Computed values

Formula	Symmetry	System	measured	Method	Remark	top zone-centre optical mode [1/cm]
YFClI	#160	-	-	rVV10	without LO-TO splitting	332
ZrRhPdAg	#47	-	-	GGA-PBEsol	without LO-TO splitting	214
ordered Si0.5Ge0.5S2	#88	-	-	r²SCAN+D3(BJ)	without LO-TO splitting	596
La8AgAuAl2	#139	[100], [001] shear strain component = +1.5%	-	GGA-PBEsol	without LO-TO splitting	225
rhombohedral KNbO3	R3m	+1.5% uniaxial strain along [1-100]	unstrained KNbO3 (R3m): highest zone-centre phonon 600 cm⁻¹ (A1(TO) frequency)	PET-OMAD-S+D3(BJ) (machine-learned potential)	without LO-TO splitting	568
NaBa2AgBr6	#146	P = 0.5 GPa	-	GGA-PBEsol	without LO-TO splitting	177
In4AlN2Sb3	#160	-	-	PET-OMat-S (machine-learned potential)	without LO-TO splitting	653
Ti3In	#223	-	-	GGA-PBEsol	without LO-TO splitting	315
HfZrO4	Pmn21	+3% uniaxial strain along [100], other dimensions held	-	r²SCAN	without LO-TO splitting	684
delta′-NbN	P63/mmc	-0.75% uniaxial strain along [1-100]	-	HSE	without LO-TO splitting	696
VMoS4	Pm	-	-	rVV10	without LO-TO splitting	390
SrZn2InSi	#107	-	-	GGA-PBEsol	without LO-TO splitting	296